Calculated properties

DFT-LDA run on Ga3Se2S (P3m1) finished: formation energy per atom = -0.60 eV per atom
WC run on SrLiSb (P63/mmc) finished: wavenumber of the lowest-lying optical phonon at the Brillouin zone centre (negative if imaginary) = 64.74 cm^-1
r2SCAN meta-GGA run on trigonal ordered Cd0.125Zn0.875Se (P3m1) finished: theoretical VBM–CBM gap = 1.46 eV
BEEF-vdW run on tetragonal MoCs2OBr5 (I4mm) finished: net magnetization = 0.11 Bohr magnetons per atom
B3LYP run on cubic indium mononitride finished: theoretical Eg (direct) = 0.795 eV [lab value: band gap = 0.61 eV (zincblende, direct)]
MACE-MPA-0 (machine-learned potential) run on ZrSnSi4CGe5 (R3) (remark: doubtful: it relaxed to a cell whose proportions differ from the given one's by over 8%; without LO-TO splitting) finished: highest optical phonon frequency at Γ = 685 cm^-1
SevenNet-0 (machine-learned potential) run on trigonal MoTaCN (P3m1), +1% biaxial strain in the (0001) plane finished: strain-induced change in total energy = 2.919 meV atom⁻¹, ⟨σ∥⟩ (tension positive) = 4.236 GPa
DFT (PBEsol) run on orthorhombic Ni3Rh5 (Cmmm) finished: average DOS within approximately ±0.2 eV of the Fermi level = 1.700 states/eV per atom, spin polarization near the Fermi level = -2.43 %, highest spin moment of any atom = 0.543 Bohr magnetons
DFT-LDA run on trigonal PbZn2Co3 (P-3m1) finished: average DOS within approximately ±0.2 eV of the Fermi level = 0.533 states/eV per atom
PBEsol+D3(BJ) run on hexagonal ordered InTe0.5Se0.5 (P-6m2) (remark: doubtful: it includes the strain energy of another functional's geometry) finished: formation energy per atom = -0.29 eV per atom
PET-OMat-S (machine-learned potential) run on rhombohedral Zn2PdMg4 (R-3m) finished: bulk elastic modulus = 51 GPa
r2SCAN meta-GGA run on monoclinic Zn5CdSTe3Se2 (Pm), on the lattice of MgZn5STe3Se2 finished: me* = 0.13 m0
r2SCAN meta-GGA run on trigonal ScAgSe2 (P3m1) finished: mean atomic volume = 23.9 A^3/atom
PET-OMat-S (machine-learned potential) run on MgFePdPt (Pmm2) finished: mean atomic volume = 15.0 A^3/atom
PBEsol+D3 run on cubic monocalcium silicate perovskite finished: mean atomic volume = 9.1 A^3/atom [lab value: CaSiO3 (P-1): volume = 12.18 Å³/atom (diffraction)]
r2SCAN meta-GGA run on tetragonal InSc2YP (P4/mmm) finished: mean atomic volume = 25.2 A^3/atom
r2SCAN meta-GGA run on orthorhombic TaW3Si8 (Cmmm) finished: mass per unit volume = 9.681 g/cm^3, mean distance to the closest neighbouring atom = 2.615 Å, lattice constant a = 6.452 Å, unit cell dimension b = 15.78 Å, length of lattice vector c = 3.226 Å, mean distance between the tantalum site and the 10 closest atoms = 2.649 Å
HSE06+D3(BJ) run on trigonal CuYP2Se6 (P-31c) finished: theoretical Eg (direct) = 1.950 eV
DFT (PBEsol) run on monoclinic NiSc5 (C2/m) finished: mean atomic volume = 20.8 A^3/atom
OFR2 run on IrCo2Ni (I4/mmm) finished: average DOS within approximately ±0.2 eV of the Fermi level = 1.431 states/eV per atom, ⟨vF⟩ = 2.761 10⁵ m/s
PET-MAD-S 1.6 (machine-learned potential) run on cubic BiAg3Se4 (P-43m) finished: wavenumber of the lowest-lying optical phonon at the Brillouin zone centre (negative if imaginary) = 19.56 cm^-1
rVV10 run on triclinic C14H4Se12 (P-1) finished: mean atomic volume = 17.3 A^3/atom
mBEEF run on monoclinic Ni5S (C2/m) (remark: doubtful: the cells may be in different spin or electronic states, so their differences needn't come from the stated change) finished: average DOS within approximately ±0.2 eV of the Fermi level = 1.051 states/eV per atom
r2SCAN meta-GGA run on tetragonal GaLa3 (P4/mmm) finished: elastic stiffness constant C13 = 26.49 GPa, elastic stiffness constant C33 = 25.47 GPa, elastic stiffness constant C44 = 26.87 GPa, Poisson's ratio from the Hill-averaged bulk and shear moduli = 0.306, longitudinal sound velocity vl (polycrystalline) = 2.654 km/s, transverse elastic wave velocity in the polycrystal = 1.404 km/s